DFT results

At the r²SCAN level, hexagonal Cs1 N4 Nb1 W1 [P6_3] shows a cell volume per atom of 21.5 Å³ per atom.
At the r²SCAN level, orthorhombic Rb1 S4 Ta2 [Pmm2] shows an enthalpy of formation of -1.39 eV atom⁻¹.
At the r2SCAN+rVV10 level, 1T'-TaTe2 [C2/m] shows a ħω_p (largest principal component) of 3.41 eV and a mean plasma frequency ω_p,∥ parallel to the layers of 2.61 eV.
According to GGA-PBEsol, trigonal P7 Sb12 Sn2 [P-3] has an enthalpy of formation of 0.11 eV atom⁻¹.
At the GGA-PBE level, Ca2Zr2S5 [P-3m1] (wavelength: 633, thickness: 10) shows a minimum plasma energy over polarizations of 0.51 eV, a reflectance at 633 nm of 10 %, a quasi-static Q_LSPR (−ε_1/ε_2) at 633 nm of 0.00, a lightness in CIE L*a*b* colour space of 51, a CIELAB red–green component of -12 and a color coordinate b* of -14.
At the r2SCAN+rVV10 level, SrNiGe2 [Cmcm] shows a cell volume per atom of 19.5 Å³ per atom.
According to r²SCAN, orthorhombic B3 Ca3 O9 Y1 [Ama2] has a cell volume per atom of 12.1 Å³ per atom.
According to r2SCAN+rVV10, orthorhombic Ge2 Rb2 Se5 [Cmcm] has a total magnetic moment per atom of 0.00 Bohr magnetons per atom.
According to G0W0 from r2SCAN (with r2SCAN's spin-orbit coupling added), orthorhombic Bi2 O5 Te1 [Aem2] has a calculated spin-orbit-corrected G0W0 minimum direct gap of 3.53 eV and a calculated minimum direct gap minus fundamental gap from G0W0 with spin-orbit coupling of 0.00 eV.
At the r²SCAN level, hexagonal C1 Ca1 F1 K1 O3 [P-6m2] shows a cell volume per atom of 14.2 Å³ per atom. Experimentally, C1 Ca1 F1 K1 O3 (P-6m2) has a volume of 14.32 Å³/atom (293 K, diffraction).
At the HSE06 with spin-orbit coupling level, CuSbTe2 [P3m1] shows a calculated E_g of 0.42 eV.
At the PBEsol, at 300 K with vibrations level, PaTiTc2 [Fm-3m] shows a mean atomic volume at T = 300 K from the PBEsol functional with lattice vibrations of 17.03 Å³ per atom.
According to r²SCAN, orthorhombic Cu1 Lu1 S3 Sn1 [Cmcm] (remark: without LO-TO splitting) has a highest Γ-point phonon frequency of 298 cm^-1.
According to r²SCAN, SrPtCd2 [Cmcm] has a planar-surface α_s of 38 %, a quasi-static Q_LSPR (−ε_1/ε_2) at 532 nm of 0.55, a reflectance at 532 nm of 58 %, a visible light transmission (VLT) at 10 nm film thickness of 33 % and a polarization-dependent reflectance difference (532 nm) of 15 points.
According to linear response in PBEsol, orthorhombic Ca1 Ga2 Pt1 [Cmcm] has a λ of 0.45.
At the r²SCAN level, cubic Hf1 Mo1 Si1 [F-43m] shows a crystallographic density D_x of 8.73 g/cm³, an E_compound − E_competing phases of 1151 meV/atom, a cohesive energy of 5.14 eV atom⁻¹ and a density of states at the Fermi level of 0.67 per eV per atom.